Simulation summary

Crystal	Symmetry	Case	Functional	Computed E$_{gap}$ [eV]	lab value
Al$_{2}$InN$_{3}$	Immm, #71	on the lattice of Sc2InN3	DFT (PBEsol)	1.17	-
cupric oxide	P4$_{2}$/mmc, #131	at 8 GPa	revTPSS	0.00	-
HfSSe	-	2D slab, +0.8% biaxial strain in its plane	DFT-LDA	0.51	-
CsRbBa$_{2}$Cl$_{6}$	P4/mmm, #123	on the lattice of CsRbPb2Cl6	PBE0@PBE	6.52	-
Ti$_{3}$C$_{2}$Sn MAX phase	-	-	WC	0.00	-
LaAgO$_{2}$	P6$_{3}$/mmc, #194	-	GW (G₀W₀@PBE)	4.14	-
yttrium niobate	P-4m2, #115	-	HSE06+D3(BJ)	3.16	YNbO4 (monoclinic fergusonite, C2/c): band gap = 4.55 eV (powder, UV-vis diffuse reflectance)
Li$_{2}$GaAlO$_{4}$	C2/m, #12	+2% biaxial strain in the (001) plane	HSE06@PBE	6.14	-
PbAl$_{2}$TiO$_{6}$	P4/mmm, #123	-	HSEsol	1.20	-
Pt$_{4}$Se$_{7}$Te	Cm, #8	-	LAK	0.00	-
ScInAl$_{4}$N$_{6}$	Cm, #8	-1.5% biaxial strain in the (001) plane	DFT (PBE)	2.94	-
NaNbN$_{2}$	R-3m, #166	-	PBE0@PBE	2.71	-